| formula | symmetry | case | method | average volume per atom [Å3/atom] | observed |
|---|---|---|---|---|---|
| PtGeP | Pbca, no. 61 | - | r²SCAN+rVV10 | 16.5 | - |
| scandium oxyhydroxide (ScO(OH)) | Cmc2_1, no. 36 | - | r²SCAN+rVV10 | 10.5 | - |
| Cs3(HF2)2I | Amm2, no. 38 | treated as non-magnetic | r²SCAN+rVV10 | 23.4 | - |
| Cs2Li7Pt14 | P-6, no. 174 | - | r²SCAN | 19.9 | - |
| LiSc2CCl2 | P-3m1, no. 164 | - | r²SCAN | 15.9 | - |
| Ni2Ga2Ge | P-3m1, no. 164 | - | r²SCAN | 13.8 | - |
| B2 AuCd | - | - | r²SCAN | 18.8 | volume 18.30 Å³/atom (diffraction) |
| C15 ThOs2 | - | - | PBE | 19.2 | volume 19.04 Å³/atom (diffraction) |
| NaBaBi | P-62m | - | r²SCAN+rVV10 | 36.5 | volume 36.16 Å³/atom (diffraction) |
| scandium oxyfluoride (ScOF) | Pca2_1, no. 29 | - | r²SCAN | 11.2 | ScOF (P21/c): volume 11.46 Å³/atom (diffraction) |
| ThOsIrSi2 | P4/nmm, no. 129 | - | r²SCAN | 17.4 | - |
| PbBiF5 | Pm | - | r²SCAN | 16.0 | - |